Simulation summary

Crystal & Space group & Case & Theory & Remark & Highest-frequency Γ mode without LO–TO splitting [cm^-1] & lab value \\
\hline
MoSnSi & P3$_2$12 & -2% biaxial strain in the (0001) plane & r2SCAN+D3(BJ) & without LO-TO splitting & 349 & - \\
MgCoTe2 & P-4m2 & - & revPBE & not the ground state; doubtful; without LO-TO splitting & 262 & - \\
NbW2Mo & P4mm & - & PET-OMat-S (machine-learned potential) & without LO-TO splitting & 251 & - \\
SnPb$_4$Se$_5$ & I$\bar{4}$m2 & - & PET-OMAD-S (machine-learned potential) & without LO-TO splitting & 145 & Pb0.8Sn0.2Se (alloy, Fm-3m): highest zone-centre phonon 49 cm⁻¹ (film, 300 K, infrared reflectance) \\
Mo$_3$Co & Cmmm & - & EAM (force field) & doubtful: it relaxed to a cell whose proportions differ from the given one's by over 8%; without LO-TO splitting & 281 & - \\
scandium tantalate (ScTaO$_4$) & P2$_1$/c & - & SevenNet-l3i5 (machine-learned potential) & without LO-TO splitting & 822 & - \\
NiFePBr & - & isolated sheet, +1.6% uniaxial strain in its plane, at right angles to a shortest lattice vector, other dimensions held & PET-OMat-S (machine-learned potential) & without LO-TO splitting & 377 & - \\
ordered Si$_{0.5}$Ge$_{0.25}$Sn$_{0.25}$ & R3m & +0.8% uniaxial strain along [1-100] & PET-MAD-S 1.6 (machine-learned potential) & without LO-TO splitting & 388 & - \\